DFT results

When Sc2O (space group I41/amd) is calculated with r2SCAN+D3(BJ)-ATM, the calculated band gap is 0.00 eV.
When Fe2Co5Ni4Pd (space group C2/m) is calculated with HSE, the calculated band gap is 0.00 eV.
We ran r2SCAN+rVV10 on the (010) face of CsPbAs (space group R3m) (t_film = 6.5 Å) and found that its calculated band gap is 0.66 eV.
When the (100) face of La5FeAg2 (space group Pbam) (t_film = 9.1 Å) is calculated with HSE, the calculated band gap is 0.00 eV.
We ran mBEEF on the (100) face of Na2CdGeO4 (space group I-4) (t_film = 12.8 Å) and found that its calculated band gap is 2.09 eV.
We ran AM05 on the (100) surface of PdAuAg4 (space group C2/m) (8.5 Å film) and found that its calculated band gap is 0.00 eV.
When NaLiO2 (space group P-6m2) is calculated with HSE, the calculated band gap is 3.87 eV.
When CaMgNi3O8 (space group Cm) is calculated with HSE, the calculated band gap is 2.60 eV.
When the (110) face of Co5GeSi4 (space group P4/m) (t_film = 4.5 Å) is calculated with HSE, the calculated band gap is 0.00 eV.
We ran HSE on the (100) surface of Cu8Al3 (space group C2/m) (11.9 Å film) and found that its calculated band gap is 0.00 eV.
We ran GGA-PBEsol on the (11-20) surface of Ba2N (space group R-3m) (9.9 Å film) and found that its calculated band gap is 0.00 eV. As measured, bulk Ba2N (R-3m) has a band gap of 0 eV (metallic, no gap).
We ran HSE06+D3 on a free-standing 2D crystal of Li2H6PtO6 (space group P-3) (number of layers: 1) and found that its calculated band gap is 4.98 eV.